DFT results

With r2SCAN, we obtain for W$_{2}$IrNi (Pmm2, No. 25) a cell volume per atom of 14.1 A^3/atom.
Calculations on Co$_{2}$Al$_{2}$Si (P$\bar{3}$m1, No. 164) (-2% axial strain in the [0001] direction) with LDA yield a cell volume per atom of 12.2 A^3/atom.
Calculations on Sc$_{4}$Au$_{3}$In (R$\bar{3}$m, No. 166) (at 1.5 GPa) with r2SCAN+SOC yield a cell volume per atom of 19.7 A^3/atom.
Calculations on RuPtCoNi$_{5}$ (P4/mmm, No. 123) with r2SCAN+rVV10 yield a cell volume per atom of 11.7 A^3/atom.
Calculations on AgCuTlInSe$_{4}$ (I$\bar{4}$, No. 82) with PET-OMat-S (machine-learned potential) yield a cell volume per atom of 27.7 A^3/atom.
With LDA, we obtain for CdI2-type SnSe$_{2}$ (+1.5% axial strain in the [1$\bar{1}$00] direction) a cell volume per atom of 25.1 A^3/atom. Experimentally, unstrained SnSe2 (P-3m1) has a volume of 25.74 Å³/atom (diffraction).
With PBEsol, we obtain for SrMoSe$_{4}$ (I4$_{1}$/a, No. 88) a cell volume per atom of 28.5 A^3/atom.
With PBEsol, we obtain for In$_{5}$Ga$_{2}$P$_{5}$As$_{2}$ (R3m, No. 160) ((0001) in-plane biaxial strain of +1.5%) a cell volume per atom of 25.1 A^3/atom.
Calculations on CsLiZnS2 (I-4m2) with PBEsol yield a cell volume per atom of 22.2 A^3/atom.
Calculations on Li$_{2}$Si (R$\bar{3}$m, No. 166) with r2SCAN+rVV10 yield a cell volume per atom of 16.7 A^3/atom.
Calculations on Au$_{2}$AgZn (P4/mmm, No. 123) (at 8 GPa) with PBEsol yield a cell volume per atom of 15.3 A^3/atom.
Calculations on 3C-AlN ((001) in-plane biaxial strain of -1.5%) with MEAM (force field) yield a cell volume per atom of 10.3 A^3/atom. Experiment gives unstrained AlN (P63mc) a volume of 10.43 Å³/atom (diffraction).
Calculations on BaYAgS$_{2}$Se (Cmcm, No. 63) with CAM-B3LYP yield a cell volume per atom of 26.4 A^3/atom.
With mBEEF, we obtain for CaHfPt2 (P4/mmm) a cell volume per atom of 19.8 A^3/atom.
Calculations on AgCuSn$_{2}$ (P4/mmm, No. 123) with PBEsol yield a cell volume per atom of 19.5 A^3/atom.
Calculations on Pt$_{8}$NiAu (P4/m, No. 83) with EAM (force field) yield a cell volume per atom of 14.8 A^3/atom.
With SevenNet-0 (machine-learned potential), we obtain for CsCuAlF$_{6}$ (C2, No. 5) a cell volume per atom of 17.3 A^3/atom.
Calculations on Ag$_{3}$Cu (I4/mmm, No. 139) with LDA yield a cell volume per atom of 14.8 A^3/atom.
With r2SCAN-L, we obtain for Mg$_{5}$SSe$_{4}$ (Immm, No. 71) (at 8 GPa) a cell volume per atom of 17.9 A^3/atom.
Calculations on In$_{4}$Bi$_{3}$N (P$\bar{4}$3m, No. 215) with r2SCAN yield a cell volume per atom of 31.4 A^3/atom.
Calculations on YSi$_{2}$ (C2/m, No. 12) with HSE12+SOC yield a cell volume per atom of 21.7 A^3/atom. As measured, YSi2 (P6/mmm) has a volume of 17.53 Å³/atom (diffraction).
With PBEsol, we obtain for wurtzite CdTe (P6$_{3}$mc, No. 186) (at 4 GPa) a cell volume per atom of 31.6 A^3/atom. Experiment gives CdTe (F-43m) at ambient pressure a volume of 34.01 Å³/atom (diffraction).
Calculations on Pt$_{3}$Rh (Pm$\bar{3}$m, No. 221) (at 6 GPa) with HSE06 yield a cell volume per atom of 14.4 A^3/atom.
Calculations on WTiRuNi (Pmmm) with SCAN yield a cell volume per atom of 13.6 A^3/atom.